Calculated properties

According to r2SCAN, LuScSi2O7 [C2] has a shortest Lu nearest-neighbour distance of 2.187 Å and a first-shell Lu bond distance (max.) of 2.333 Å.
According to PBE, ZrSiO₄ [Cmmm] (at 12 GPa) has a calculated VBM–CBM gap of 1.5 eV. In the lab, ZrSiO4 (body-centred tetragonal, I41/amd) at ambient pressure shows a band gap of 6.5 eV (approximate experimental value).
At the PET-OMat-S (machine-learned potential) level, Li₂FeP₂S₆ [P312] shows a volume of 19 Å3/atom.
At the PET-OMAD-S (machine-learned potential) level, MgAg₆Cl₈ [Fm3̄m] (+1.6% biaxial strain in the (110) plane) shows a strain energy per atom of 1.373 meV/atom and a mean in-plane stress σ∥ (positive = tensile) of 0.648 GPa.
According to PBE+SOC, rock-salt LiCl [Fm-3m] has a formation energy of -1.9 eV/atom. Experimentally, it has a formation enthalpy of -408.5 kJ/mol (compiled standard enthalpy).
At the WC level, TaVN2 [P-6] (remark: doubtful) shows an electronic density of states near the Fermi level (within about 0.4 eV) of 0.237 states/eV per atom.
At the PBE level, B2 TiNi (at 9 GPa) (remark: without LO-TO splitting) shows a highest phonon wavenumber at q = 0 (without LO–TO splitting) of 227 cm-1.
At the MACE-MPA-0 (machine-learned potential) level, Sc2TiBiO6 [R3] shows a C44 of 49.39 GPa.
At the optB88-vdW level, W₂SSe₃ [P3̄m1] shows a volume of 21 Å3/atom.
According to r2SCAN+rVV10, InGaN2 [P-4m2] has a calculated VBM–CBM gap of 0.5 eV. As measured, In0.5Ga0.5N (alloy, wurtzite, P63mc) has a band gap of 1.75 eV (film, 295 K, optical absorption).
According to SCAN, CdTe [I4/mmm] (remark: doubtful) has an electronic density of states near the Fermi level (within about 0.4 eV) of 0.321 states/eV per atom.
At the GLLB-SC level, ScGaAlN₃ [P3m1] shows an electron effective mass of 0.55 m₀.
At the LDA level, CeB₆ [Pm3̄m] shows a calculated VBM–CBM gap of 0.0 eV.
At the PET-OMat-S (machine-learned potential) level, Cu₅Cl₄Br [I4/mmm] (remark: without LO-TO splitting) shows a highest phonon wavenumber at q = 0 (without LO–TO splitting) of 224 cm-1.
According to LDA, SrHg [Pm3̄m] has a calculated VBM–CBM gap of 0.0 eV.
According to revPBE, wurtzite GeC [P6₃mc] has a calculated minimum direct band gap of 2.960 eV.